Calculated properties

- cubic MnPtAs [F-43m]: r²SCAN magnetic moment 1.37 μB per atom
- orthorhombic Sc3MnGe3 [Pnma]: GGA-PBE magnetic moment 0.00 μB per atom
- tetragonal Sr2TiMoO6 [I4/m]: r²SCAN magnetic moment 0.19 μB per atom
- orthorhombic FeNiB2 [Amm2], +1.2% axial strain in the [010] direction: DFT-LDA magnetic moment 0.12 μB per atom
- orthorhombic NaEu2AlP2 [Ibam]: PBE+U magnetic moment 0.00 μB per atom
- WFe [Cmmm], +2% uniaxial strain along [001]: GGA-PBEsol magnetic moment 0.00 μB per atom
- cubic FeNi [Pm-3m], constrained to the FePd lattice: GGA-PBE magnetic moment 1.87 μB per atom; vs experiment: unstrained FeNi (alloy, Fm-3m): saturation moment per atom = 1.64 μB (magnetic induction)
- monoclinic LiVOF3 [P21]: r²SCAN magnetic moment 0.17 μB per atom
- monoclinic iron metagermanate [C2/c], under biaxial strain of +3% in the (001) plane, other dimensions fixed: HSE03 magnetic moment 0.80 μB per atom
- tetragonal Fe9CoPd2 [P4/mmm], biaxial ε_∥ = +1.5%, (001) plane: GGA-PBEsol magnetic moment 2.21 μB per atom
- monoclinic MnSiCO [Cm], biaxial ε_∥ = +0.75%, (001) plane: GGA-PBE magnetic moment 0.00 μB per atom
- trigonal K14MnNiO9 [P3]: r²SCAN magnetic moment 0.28 μB per atom
- Ba4V2O9 [P63/m]: PBE+U magnetic moment 0.00 μB per atom
- tetragonal CaPbRu2O6 [I-42m]: GGA-PBEsol magnetic moment 0.26 μB per atom
- tetragonal Fe6AlPN2 [I-42m]: GGA-PBEsol magnetic moment 0.43 μB per atom
- orthorhombic CaAgVO4 [Cmcm]: r²SCAN magnetic moment 0.00 μB per atom
- trigonal CoNi2 [P-3m1], +4.5% shear, axes [1-100] and [0001]: r²SCAN magnetic moment 1.07 μB per atom
- Co2Au3In3 [P3m1]: r2SCAN+rVV10 magnetic moment 0.42 μB per atom
- triclinic Na4CuPdF8 [P-1]: r2SCAN+rVV10 magnetic moment 0.07 μB per atom
- tetragonal Rb2MnV2O8 [P4bm]: PBE+U magnetic moment 0.23 μB per atom
- vanadium disulfide, sheet, uniaxially strained by +1.5% along a shortest lattice vector: GGA-PBE magnetic moment 0.31 μB per atom
- monoclinic MgMnW2O8 [C2/m]: PBE+U magnetic moment 0.42 μB per atom
- monoclinic InCrV2O8 [C2/m]: GGA-PBEsol magnetic moment 0.25 μB per atom
- trigonal CoAg [P3m1]: r²SCAN magnetic moment 0.93 μB per atom
- orthorhombic Mn2AlP2 [Cmmm]: DFT-LDA magnetic moment 0.65 μB per atom
- rhombohedral Ba3FeNiO6 [R-3c]: PBE+U magnetic moment 0.36 μB per atom
- tetragonal ErPt2Si2 [I4/mmm]: GGA-PBEsol magnetic moment 0.50 μB per atom
- hexagonal Co6Ge2Si [P-6]: r²SCAN magnetic moment 0.79 μB per atom
- VZrSe4, sheet, biaxial strain ε_∥ = +3.6%: GGA-PBEsol magnetic moment 0.18 μB per atom
- Sr2HfMnO6 [P4/mmm], +2.4% biaxial strain in the (001) plane, other dimensions held: RPBE (remark: not the ground state) magnetic moment 0.30 μB per atom
- hexagonal Ti3Co3Ge2Si [P-62m], biaxial ε_∥ = -3%, (0001) plane: GGA-PBEsol magnetic moment 0.00 μB per atom
- NaAlMnO4 [P6222]: PBE+U magnetic moment 0.43 μB per atom